First-principles data

When B11 AgTi (P4/nmm) (under biaxial strain of +3% in the (001) plane) is calculated with PBE+rVV10L, the calculated energy band gap is 0.00 eV.
When CuAu-ordered AlGaN2 (under biaxial strain of -1% in the (001) plane) is calculated with GW (G₀W₀@PBE), the calculated energy band gap is 4.38 eV.
We ran HSE06@PBE on orthorhombic CdSe (Cmc2_1) and found that its calculated energy band gap is 1.42 eV. When CdSe (P63mc) is measured, the band gap is 1.7 eV (300 K).
When tetragonal TaW2 (I4/mmm) is calculated with rev-vdW-DF2, the calculated energy band gap is 0.00 eV.
When β-cristobalite SiO2 (I-42d) is calculated with PBE0, the calculated energy band gap is 8.38 eV. Measurements on SiO2 (quartz, P3121) find a band gap of 9.0 eV (approximate).
When K4BeSb2 (R-3m) is calculated with LDA, the calculated energy band gap is 0.96 eV.
When trigonal GaInN2 (P3m1) is calculated with r²SCAN, the calculated energy band gap is 0.66 eV. In the lab, In0.5Ga0.5N (alloy, wurtzite, P63mc) shows a band gap of 1.75 eV (film, 295 K, optical absorption).
When trigonal Al2GaNP2 (P3m1) (under biaxial strain of -2.25% in the (0001) plane) is calculated with PBE0, the calculated energy band gap is 1.47 eV.
We ran LDA on TiTaW2 (P4/mmm) and found that its calculated energy band gap is 0.00 eV.
When tetragonal PdZn (P4/mmm) (keeping the NiZn lattice) is calculated with PBE, the calculated energy band gap is 0.00 eV.
We ran PBEsol on hexagonal IrPt3 (P-6m2) and found that its calculated energy band gap is 0.00 eV.
We ran PBEsol on tetragonal Ag3Ti (I4/mmm) and found that its calculated energy band gap is 0.00 eV.
When cubic BP (F-43m) (keeping the BAs lattice) is calculated with PBEsol, the calculated energy band gap is 1.32 eV. As measured, unstrained BP (F-43m) has a band gap of 2.0 eV (298 K).
We ran PBEsol on Au2S (Pn-3m) and found that its calculated energy band gap is 1.95 eV.
When zinc-blende HgS is calculated with PBE0, the calculated energy band gap is 1.15 eV. In the lab, HgS (F-43m) shows an optical gap of 0.54 eV (film, absorption edge from transmission and reflection).
When tetragonal ClLaO (P4/nmm) (at a pressure of 1.5 GPa) is calculated with PBEsol, the calculated energy band gap is 3.90 eV.
We ran r²SCAN on B2 AlCo (at a pressure of 5 GPa) and found that its calculated energy band gap is 0.00 eV. As measured, AlCo (Pm-3m) at ambient pressure has a band gap of 0 eV (metallic, no gap).
When L12 Rh3Ta is calculated with vdW-DF2, the calculated energy band gap is 0.00 eV.
We ran LDA on tetragonal AsNbSi (P4/nmm) (at a pressure of 4 GPa) and found that its calculated energy band gap is 0.00 eV. In the lab, AsNbSi (PbFCl type, P4/nmm) at ambient pressure shows a band gap of 0 eV (a metal, no gap).
When wurtzite InN (P63mc) is calculated with revPBE, the calculated energy band gap is 0.00 eV. Experimentally, it has a band gap of 0.7 eV (wurtzite, 298 K, approximate).
When cubic AsB (F-43m) (under biaxial strain of +3% in the (001) plane, other dimensions fixed) is calculated with HSE06+D3(BJ), the calculated energy band gap is 1.47 eV. Experimentally, unstrained AsB (cubic (zinc blende), F-43m) has a band gap of 1.82 eV (single crystal, 300 K, UV-visible absorption).
We ran GW (G₀W₀@PBE) on B1 CaS (at a pressure of 1 GPa) and found that its calculated energy band gap is 3.98 eV. In the lab, CaS (Fm-3m) at ambient pressure shows a band gap of 4.41 eV.
When tetragonal NSi2 (P4_2/mnm) is calculated with WC, the calculated energy band gap is 0.00 eV.
We ran PBEsol on orthorhombic Ga4Sr (Fmmm) and found that its calculated energy band gap is 0.00 eV.
When cubic Ag2Cl6Pt (Fm-3m) is calculated with HSE06@PBE, the calculated energy band gap is 2.74 eV.
When trigonal AlGa2N3 (P3m1) (under biaxial strain of +3% in the (0001) plane) is calculated with PBE0@PBE, the calculated energy band gap is 3.81 eV. When AlGa2N3 (alloy, P63mc) is measured, the band gap is 4.09 eV (film, photoluminescence peak).
When tetragonal Al2RhRu (P4/mmm) (periodic 1/1 multilayer) is calculated with PBE, the calculated energy band gap is 0.00 eV.
When rhombohedral C (R-3m) (under biaxial strain of -2% in the (0001) plane) is calculated with HSE06, the calculated energy band gap is 0.00 eV. In experiments on unstrained C (diamond, Fd-3m), the band gap is 5.5 eV (bulk).
When rhombohedral NaSe2Y (R-3m) is calculated with PBE, the calculated energy band gap is 1.88 eV.
When matlockite ClFPb is calculated with HSEsol, the calculated energy band gap is 4.43 eV. When ClFPb (P4/nmm) is measured, the band gap is 5.2 eV (single crystal, reflection spectroscopy).
We ran PW91 on tetragonal CdTi2 (I4/mmm) (under biaxial strain of +1.6% in the (001) plane, other dimensions fixed) and found that its calculated energy band gap is 0.00 eV.
When tetragonal Ga2NSb (P-4m2) is calculated with rSCAN, the calculated energy band gap is 0.00 eV.